1. ZnSnSb$_{2}$ (I$\bar{4}$2d), uniaxial [110] strain of -2%: r²SCAN volume 31.2 Å³/atom
2. In$_{2}$GaSb$_{3}$ (I$\bar{4}$m2): PET-OMat-S (machine-learned potential) volume 34.3 Å³/atom
3. GeSi7C2 (R3m), at 2 GPa: MACE-MPA-0 (machine-learned potential) volume 16.2 Å³/atom
4. Zr$_{2}$TiCu (P4$_{2}$/mmc): PBEsol volume 17.9 Å³/atom
5. Y$_{2}$ZnAl$_{6}$ (C2/m): r2SCAN+SOC volume 19.0 Å³/atom
6. rock salt SrO (Fm$\bar{3}$m), under biaxial strain of +2.4% in the (110) plane: rigid-ion Morse (force field) volume 17.5 Å³/atom; vs experiment: unstrained SrO (Fm-3m): volume 17.01 Å³/atom (diffraction)
7. AgCuNi2O4 (P-6m2): r²SCAN volume 10.8 Å³/atom
8. elpasolite Cs$_{2}$NaInCl$_{6}$: PBEsol+D4 volume 28.2 Å³/atom
9. Cd3HgS2Se2 (R3m), +1% biaxial strain in the (10-10) plane: PET-MAD-S 1.6 (machine-learned potential) volume 27.5 Å³/atom
10. SnSiGe$_{2}$ (Pmm2), P = 4.5 GPa: r²SCAN volume 23.5 Å³/atom
11. CaGaAlSe$_{2}$S$_{2}$ (P2$_{1}$), under biaxial strain of -0.8% in the (010) plane: r2SCAN+D3(BJ)-ATM volume 23.9 Å³/atom
12. Mo$_{2}$Ti$_{3}$Mn (R$\bar{3}$m): HSE06 volume 15.1 Å³/atom